DFT-PBEsol predicts that a substitutional zinc impurity at the lead site (Zn_Pb) in rock salt PbTe (1 in 16) has a calculated largest gap near E_F of 0.590 eV and a calculated energy separation between the highest filled and lowest empty states of 0.590 eV. As measured, undoped PbTe (Fm-3m) has a band gap of 0.29 eV (powder, diffuse reflectance). rVV10 gives a neutral sulfur-on-silicon antisite (S_Si) in orthorhombic Ba2SiS4 (Ama2) (28-atom cell) a calculated largest gap near E_F of 1.513 eV and a calculated energy separation between the highest filled and lowest empty states of 1.513 eV.